We ran PET-OMat-S+D3(BJ) (machine-learned potential) on Ga3AlP2As2 [Cm, #8] and found that its formation energy is -0.38 eV/atom.
We ran r2SCAN meta-GGA on Ta substituting for Ti in TiNbB2 [Amm2] (1 in 7) and found that its lattice constant a is 3.105 Å, its lattice constant b is 3.284 Å, its lattice constant c is 8.663 Å, its mean distance from the doped site to its 7 nearest neighbours is 2.422 Å and its change in volume per atom is 0.421 %.
When a sheet of GeBi2Te4 [R3m] (1 layer) is calculated with DFT (PBE) (remark: doubtful: it includes the strain energy of another functional's geometry), the cleavage energy is 0.05 J/m2.
We ran PBE+D3 on a Ga2AlAs3(0 1 0) slab [Imm2, #44] (12.2 Å thick film) (remark: doubtful: it includes the strain energy of another functional's geometry) and found that its surface energy is 0.73 J/m2.
We ran DFT-LDA on a 2D form of antimony(III) selenide (Sb2Se3) [Pnma, #62] (4-layer slab) and found that its ionization energy is 5.21 eV. In experiments on Sb2Se3 (orthorhombic, Pbnm setting, Pnma), the ionisation energy is 5.13 eV ((100) face, XPS valence band edge and secondary electron cut-off).
We ran WC on a (0 1 0)-oriented surface of iron diantimonide (FeSb2) [Pnnm, #58] (16.3 Å thick film) and found that its net magnetic moment is 0.42 μB/atom.
When an ordered Ge0.5Si0.5O2(0 1 0) slab [Cmmm, #65] (12.4 Å thick film) is calculated with HSEsol, the computed smallest direct gap is 3.789 eV.
We ran MACE-MPA-0 (machine-learned potential) on B3As2Sb [Imm2, #44] and found that its formation energy is 0.16 eV/atom.